Calculated properties

HSE06 hybrid DFT run on post-perovskite magnesium metagermanate(110) surface (#63), 5.4 Å slab finished: theoretical min. direct gap = 3.949 eV; vs experiment: bulk MgGeO3 (Pbca): optical gap 5.68 eV (polycrystal, 295 K, diffuse reflectance)
HSE06 hybrid DFT run on AcZn₂VN₄(100) surface (#121), 8.0 Å slab finished: theoretical min. direct gap = 1.529 eV
HSE06@PBE run on HgZn₂Te₃(112̄0) surface (#156), 8.8 Å slab finished: theoretical min. direct gap = 1.973 eV
HSEsol run on Ba2CN2Br2 (C2/m), (010) surface, 4.6 Å film finished: theoretical min. direct gap = 4.241 eV